Simulation summary

At the PBE level, Rb3NiPb4 [Pmmn, no. 59] shows a largest on-site spin moment of 0.000 μ_B.
When BiFeO3 (rhombohedrally distorted perovskite, R3c) at ambient pressure is measured, the ordered moment is 4.11 μB (single crystal, for Fe). According to PBE, R-phase BiFeO3 (at a pressure of 10 GPa) has a largest on-site spin moment of 3.599 μ_B.
At the revPBE level, ilmenite-type SnMnO3 [R-3] (at 2.5 GPa) shows a largest on-site spin moment of 4.547 μ_B.
In experiments on KMnBi (P4/nmm), the ordered moment is 4.5 μB (powder, for Mn, 8.5 K, neutron diffraction). According to LAK, KMnBi [P4/nmm] has a largest on-site spin moment of 4.341 μ_B.
According to PBE, CoZnVGe2 [Pmma, no. 51] has a largest on-site spin moment of 0.000 μ_B.
At the PBE0 level, Cr2FeCoO6 [R3, no. 146] shows a largest on-site spin moment of 4.023 μ_B.
When unstrained MnS2 (pyrite, Pa-3) is measured, the ordered moment is 5 μB (for Mn). According to AM05, MnS2 [Pnnm, no. 58] (uniaxial ε_[100] = +1.5%, ε_⊥ = 0) has a largest on-site spin moment of 1.111 μ_B, an E_strained − E_unstrained of 2.595 meV/atom and a uniaxial normal stress (compression negative) of 4.392 GPa.
According to PBE+U, MgNi2F8 [I422, no. 97] has a largest on-site spin moment of 1.150 μ_B.
Measurements on LaFeO3 (orthorhombic perovskite, Pnma) find an ordered moment of 4.4 μB (for Fe, neutron diffraction). At the PBEsol level, rhombohedral LaFeO3 (remark: doubtful) shows a largest on-site spin moment of 3.652 μ_B.
At the r²SCAN level, MnVO2F2 [Ama2, no. 40] shows a largest on-site spin moment of 4.450 μ_B.
At the RPBE level, LaBiFe2O6 [R3] shows a largest on-site spin moment of 3.731 μ_B.
At the PBE+U level, RbNaVO3 [Cmcm] shows a largest on-site spin moment of 1.060 μ_B.